DFT results

Calculations on ZnTe (space group F-43m) (+1% uniaxial strain along [111]) with LDA+SOC yield an average volume per atom of 27.3 Å^3/atom. In the lab, unstrained ZnTe (F-43m) shows a volume of 28.22 Å³/atom (diffraction). With GGA-PBEsol, we obtain for GaAl3N4 (space group Cm) an average volume per atom of 10.7 Å^3/atom.